crystal  symmetry  system  experiment  theory  result
cobalt monoboride (CoB)  Pnma, #62  -  volume 7.86 Å³/atom (diffraction)  DFT-PBEsol  mean atomic volume 7.6 Å^3/atom
Ga$_2$AlN$_3$  P6$_3$mc, #186  neutral point defect $\mathrm{V_{Al}}$, calculated in a cell of 48 atoms  -  HSE06+D3(BJ)  theoretical electronic gap between occupied and empty levels 1.294 eV; cell spin magnetic moment 3 μ_B; maximum site-projected spin moment 0.617 μ_B